the (111) vacancy-ordered double perovskite Cs2SnBr6 surface (12.5 Å thick film) was studied in DFT-PBEsol, where its ionization potential equals 6.27 eV.
Within DFT-PBEsol, the (10-10) wurtzite MgSe surface (14.6 Å thick film) is found to have an ionization potential of 6.24 eV.
the (110) NaCl-type AgCl surface (21.2 Å thick film) was studied in DFT-PBEsol, where its ionization potential equals 5.46 eV. Measurements on AgCl (Fm-3m) find an ionisation energy of 7.55 eV (UPS).
A 2D sheet of LaBiI6 was studied in DFT-HSE06, where its ionization potential equals 7.36 eV.
The (10-10) surface of wurtzite AlAs (space group P63mc) (14.0 Å film) was studied in PBE+D3(BJ)+SOC, where its ionization potential equals 5.25 eV. As measured, AlAs (F-43m) has an ionisation energy of 6 eV.
A thin film exposing the (001) face of BaLa2HfO6 (roughly 9 angstroms thick, using the ordered phase's crystallographic axes) was studied in DFT-PBEsol, where its ionization potential equals 4.02 eV.
the (100) Cd2ZnTe3 surface (space group No. 119) (4.5 Å thick film) was studied in DFT-PBEsol, where its ionization potential equals 5.30 eV.
Within DFT (LDA), the (11-20) B2NP surface (space group No. 160) (5.8 Å thick film) is found to have an ionization potential of 5.57 eV.
A sheet of SiSSe (space group P3m1) (3 layers) was studied in optB88-vdW (remark: doubtful), where its ionization potential equals 6.25 eV.
Within DFT-PBEsol, the (10-10) surface of wurtzite SiGe (space group P63mc) (6.8 Å film, hydrogen-capped) is found to have an ionization potential of 4.53 eV.
Within vdW-DF-cx, a sheet of Hf2SSe3 (space group P-3m1) (1 layer) is found to have an ionization potential of 5.88 eV.
the (11-20) Ga2AlPAs2 surface (space group No. 156) (7.9 Å thick film) was studied in DFT-PBEsol, where its ionization potential equals 5.22 eV.
The (010) surface of In2AlPSb2 (space group Cm) (8.8 Å film) was studied in PBE+D3(BJ), where its ionization potential equals 4.93 eV.
A 2D sheet of Al4In2Te3Se3 was studied in DFT-PBEsol (remark: doubtful), where its ionization potential equals 5.35 eV.
Within DFT (LDA), the (110) GeSe2 surface (space group No. 122) (12.9 Å thick film) is found to have an ionization potential of 6.09 eV.
A thin film exposing the (001) face of SiO2 (thickness t ≈ 9 Å) was studied in DFT-r2SCAN, where its ionization potential equals 8.20 eV.
A sheet of ZrSnS4 (space group P2/m) (1 layer) was studied in optB88-vdW, where its ionization potential equals 6.80 eV.
the (100) ordered Ge0.2Si0.8 surface (space group No. 12) (d_slab = 16.9 Å, hydrogen termination) was studied in DFT-PBE, where its ionization potential equals 4.67 eV.
Within DFT-PBEsol, the (11-20) rhombohedral NaNbO3 surface (space group No. 161) (11.0 Å thick film) is found to have an ionization potential of 6.53 eV.
Within RPBE, the (11-20) surface of Zn5S3Se2 (space group R3m) (5.9 Å film) is found to have an ionization potential of 6.01 eV.
Within DFT-PBEsol, the (11-20) SrSnSe2 surface (space group No. 166) (6.6 Å thick film) is found to have an ionization potential of 3.61 eV.
Within HSE06@PBE, a sheet of InGaS2 (space group R3m) (3 layers) (remark: doubtful) is found to have an ionization potential of 6.75 eV.
the (110) rutile TiO2 surface (space group No. 136) (16.1 Å thick film) was studied in DFT (LDA), where its ionization potential equals 7.63 eV. In the lab, it shows an ionisation energy of 8 eV ((110) face).
Within DFT-PBE, the (11-20) GaAlO3 surface (space group No. 161) (9.8 Å thick film) is found to have an ionization potential of 7.17 eV.